DFT results

IrAsTe in Pmn21, +1% equibiaxial strain in (100) / DFT (r2SCAN) / average volume per atom: 20.9 Å3/atom
PtBiTe in Pmn21 / DFT-PBEsol (remark: without LO-TO splitting) / highest-frequency Γ mode without LO–TO splitting: 165 1/cm
SrCa5O6 in C2/m / GW (G₀W₀@PBEsol) / calculated bandgap: 5.68 eV
ordered GaP0.8Sb0.2 in Imm2, +0.5% equibiaxial strain in (100) / DFT (r2SCAN) (remark: without LO-TO splitting) / highest-frequency Γ mode without LO–TO splitting: 376 1/cm
aluminium monoxycarbide in P-4m2, +1% equibiaxial strain in (001) / RS-DDH / calculated bandgap: 2.36 eV
ZnCN2 in R-3m / DFT (r2SCAN) (remark: doubtful: two programs disagree under PBEsol) / κ_lat ⊥ c at room temperature: 4.259 W/mK / c-axis component of the lattice thermal conductivity tensor at room temperature: 7.249 W/mK
MgCuAl in Imma, at 20 GPa / DFT-PBEsol (remark: without LO-TO splitting) / highest-frequency Γ mode without LO–TO splitting: 560 1/cm
Sn5SiO12 in Cm / DFT (r2SCAN) / calculated bandgap: 2.13 eV
NaCl-type gallium monotelluride / PET-OMat-S (machine-learned potential) (remark: without LO-TO splitting) / highest-frequency Γ mode without LO–TO splitting: 69 1/cm; vs expt.: GaTe (C2/m): highest zone-centre phonon 284 cm⁻¹ (Raman scattering)
Mg3Hg3S4Se2 in P4mm / DFT (r2SCAN) / heat of formation: -0.79 eV per atom
L12 VRh3 / DFT (LDA) / electronic density of states near the Fermi level (within about 0.2 eV): 0.585 states/eV per atom / mean carrier speed at the Fermi energy: 4.945 10⁵ m/s
Pt3Zn in I4/mmm / DFT-PBEsol / lowest optical-branch frequency at the BZ center (negative for an imaginary mode): 89.19 1/cm